Calculated properties

Task: estimate the DFT (PBE) result for a two-dimensional structure of PtSSe (bilayer, 180° twist, Se on top of Pt).
Answer: calculated band gap 0.63 eV

Q: What does DFT (PBEsol) give for CdMg₂AsP (space group P-4m2) (superlattice with 4/4 periodicity)?
A: The formation energy is -0.36 eV/atom.

Task: estimate the SevenNet-0 (machine-learned potential) result for silver gallate (space group P3m1).
Answer: volume 14.2 Å³/atom
Measurements on AgGaO2 (Pna21) find a volume of 13.59 Å³/atom (293 K, diffraction).

Task: estimate the EAM (force field) result for NiCo₃ (space group Imm2).
Answer: bulk modulus 182 GPa

Q: What does DFT (PBE) give for ordered ZnS₀.₅Te₀.₂₅Se₀.₂₅ (space group P-4m2) (superlattice with 1/1 periodicity)?
A: The calculated band gap is 1.17 eV.

Task: estimate the SCAN result for L12 FeNi₃ (remark: doubtful: it includes the strain energy of another functional's geometry).
Answer: formation energy -0.15 eV/atom

Q: What does PET-OMat-S (machine-learned potential) give for CoCu (space group P4/nmm) (2 + 2 superlattice)?
A: The formation energy is 0.08 eV/atom.

Q: What does PBE+D3(BJ) give for tungsten sulfide selenide (space group P-3m1) (superlattice with 4/4 periodicity)?
A: The density is 8.777 g/cm³, the mean distance to the nearest neighbour is 2.473 Å, the lattice constant a is 3.214 Å, the lattice constant c is 24.94 Å, the mean distance from S to its 3 nearest neighbours is 2.420 Å and the mean distance from Se to its 3 nearest neighbours is 2.525 Å.

Task: estimate the r2SCAN meta-GGA result for Al₂ZnNa₆ (space group C2/m).
Answer: density of states within about 0.4 eV of the Fermi level 0.422 states/eV per atom

Task: estimate the PBE+D2 result for Si₆GeCSn₄ (space group P-4m2) (superlattice with 1/1 periodicity).
Answer: density of states within about 0.4 eV of the Fermi level 0.215 states/eV per atom

Task: estimate the PBE+D3(BJ) result for a two-dimensional structure of hafnium(IV) selenide (double layer, interlayer rotation 180°, Se–Se eclipsed across the interface).
Answer: calculated band gap 0.61 eV

Task: estimate the DFT (PBE) result for H₂Cd₂O₂BrCl (space group P3m1) (superlattice with 2/2 periodicity).
Answer: hole mass (harmonic mean over directions) 0.905 m_e

Q: What does DFT (PBEsol) give for a two-dimensional structure of lead dichloride?
A: The ionization potential is 7.37 eV.

Q: What does PBE0@PBE give for Al₃PSbAs (space group Pmm2) (superlattice with 2/2 periodicity)?
A: The calculated band gap is 2.16 eV.

Task: estimate the DFT (PBE) result for rhombohedral BiAlO3 (space group R3c).
Answer: density 8.255 g/cm³, mean distance to the nearest neighbour 1.985 Å, lattice constant a 5.421 Å, lattice constant c 13.46 Å and mean distance from Al to its 6 nearest neighbours 1.947 Å
Experimentally, it has a density of 8.201 g/cm³ (perovskite, from unit-cell volume) and a = 5.375, c = 13.393 Å (trigonal).

Q: What does r2SCAN meta-GGA give for PdPt₃Si₄ (space group Pm)?
A: The volume is 15.0 Å³/atom.

Task: estimate the DFT (PBEsol) result for Ni3Sn2Sb2 (space group Cm).
Answer: formation energy -0.26 eV/atom

Q: What does PBE+D3(BJ) give for ordered SnSTe₀.₅Se₀.₅ (space group P3m1) (superlattice with 1/1 periodicity)?
A: The density of states within about 0.4 eV of the Fermi level is 0.266 states/eV per atom, the shear modulus (Hill average) is 14.92 GPa, the Young's modulus (Hill average) is 38.81 GPa, the elastic constant C11 is 81.09 GPa, the elastic constant C12 is 33.87 GPa and the elastic constant C13 is 17.66 GPa.

Task: estimate the MACE-MPA-0 (machine-learned potential) result for BaCaZrNbO6 (space group Cm) (1 + 1 superlattice).
Answer: formation energy -3.08 eV/atom

Task: estimate the DFT (PBE) result for Bi₂CuNiMn₂ (space group P-4m2) (remark: doubtful: it includes the strain energy of another functional's geometry).
Answer: formation energy 0.25 eV/atom

Q: What does MACE-MPA-0+D3(BJ) (machine-learned potential) give for ordered Al₀.₅Ga₀.₅As (space group P3m1) (superlattice with 1/1 periodicity)?
A: The shear modulus (Hill average) is 33.39 GPa and the Young's modulus (Hill average) is 88.24 GPa.

Task: estimate the PET-OMat-S (machine-learned potential) result for Fe₂TmGe₂ (space group I4/mmm) (remark: doubtful: it relaxed to a cell whose proportions differ from the given one's by over 8%).
Answer: volume 15.8 Å³/atom

Task: estimate the DFT (PBEsol) result for Na2MgGeO4 (space group C2/m).
Answer: mean distance from Na to its 6 nearest neighbours 2.370 Å

Task: estimate the MACE-MPA-0 (machine-learned potential) result for ordered BaSn₀.₅Ge₀.₅O₃ (space group P4/mmm) (superlattice with 1/1 periodicity).
Answer: volume 13.6 Å³/atom